Within r²SCAN, PdPtNi₂GeSi (P4mm) is found to have a volume of 13.1 Å³/atom. HfNb5Pd2 (Immm) (-1% biaxial strain in the (100) plane) was studied in HSE, where its volume equals 17.4 Å³/atom. Within optB88-vdW, RbAgC2 (P4/mmm) is found to have a volume of 26.6 Å³/atom. SrAl2 (Imma) was studied in r²SCAN, where its volume equals 25.1 Å³/atom. Within r²SCAN, LiCaAs (P-6m2) is found to have a volume of 21.5 Å³/atom. Au3NbSeTe3 (R3m) was studied in GGA-PBEsol, where its volume equals 28.9 Å³/atom. Within GGA-PBEsol, LaRu₂Ga₃ (P6/mmm) is found to have a volume of 17.5 Å³/atom. Within GGA-PBEsol, Li₃Ag₃In₂Al₄Se₁₂ (I-4) is found to have a volume of 24.4 Å³/atom. Ca2TiO4 (Pbam) was studied in vdW-DF3-opt1, where its volume equals 11.9 Å³/atom. Hf₂RhNi (P4/mmm) was studied in MS-PBEl, where its volume equals 16.4 Å³/atom. Within rVV10, Sc₃BiSe₄Te₂ (Cm) is found to have a volume of 28.0 Å³/atom. Within r²SCAN, LiScC (F-43m) (uniaxial strain ε = +2% along [111]) is found to have a volume of 12.6 Å³/atom. SrPbBr₃Cl (Pmm2) was studied in r²SCAN+rVV10, where its volume equals 31.8 Å³/atom. Within r²SCAN+D3(BJ), Al₂SnI₆ (R3) is found to have a volume of 41.0 Å³/atom. Within r²SCAN, Ni₂Cu₂Al (I4/mmm) (-2% isotropic strain within the (001) plane) is found to have a volume of 11.3 Å³/atom. löllingite (iron diarsenide) was studied in LDA, where its volume equals 14.4 Å³/atom. When it is measured, the volume is 15.23 Å³/atom (diffraction). B19 TiAu was studied in GGA-PBEsol, where its volume equals 16.2 Å³/atom. In the lab, TiAu (Pm-3m) shows a volume of 17.23 Å³/atom (diffraction). Within r²SCAN, CaAg₂Ge₂ (I4/mmm) (uniaxial strain ε = +2% along [110]) is found to have a volume of 20.5 Å³/atom. Experimentally, unstrained CaAg2Ge2 (I4/mmm) has a volume of 20.49 Å³/atom (diffraction). Y2Si3Al3 (Pmmm) was studied in HSE, where its volume equals 18.4 Å³/atom. monoclinic wolframite scandium orthoniobate was studied in r²SCAN, where its volume equals 11.6 Å³/atom. AcRhH₆ (R-3m) was studied in r²SCAN, where its volume equals 10.1 Å³/atom. Within GGA-PBEsol, icosahedral boron arsenide (B₆As) is found to have a volume of 9.2 Å³/atom. Within r²SCAN, NaLaVO4 (P4/nmm) (remark: not the ground state) is found to have a volume of 12.8 Å³/atom. Within r²SCAN, CdZn₃S₂Se₂ (P3m1) is found to have a volume of 22.6 Å³/atom. Within GFN1-xTB (tight binding), GeSi9 (R3m) is found to have a volume of 22.2 Å³/atom. V5Pt (P-1) was studied in r²SCAN, where its volume equals 13.4 Å³/atom. Within r²SCAN, rocksalt magnesium selenide (Fm-3m) (uniaxial strain ε = -1% along [111]) is found to have a volume of 20.3 Å³/atom. Within HSE, Nb₇Au (P4/mmm) (at a pressure of 16 GPa) is found to have a volume of 16.5 Å³/atom. AgZn₂I₅ (P1) (at a pressure of 3 GPa) was studied in PBEsol+D3, where its volume equals 28.7 Å³/atom. TiS₂ (titanium disulphide) (Pca2₁) was studied in rMS-RPBEl, where its volume equals 17.7 Å³/atom. When TiS2 (C2/m) is measured, the volume is 39.12 Å³/atom (diffraction). RbNaTeCl₆ (P312) (uniaxial strain ε = -3.6% along [1-100]) was studied in r²SCAN, where its volume equals 33.3 Å³/atom. Within PET-OMat-S (machine-learned potential), LiMgHgP (F-43m) is found to have a volume of 18.5 Å³/atom.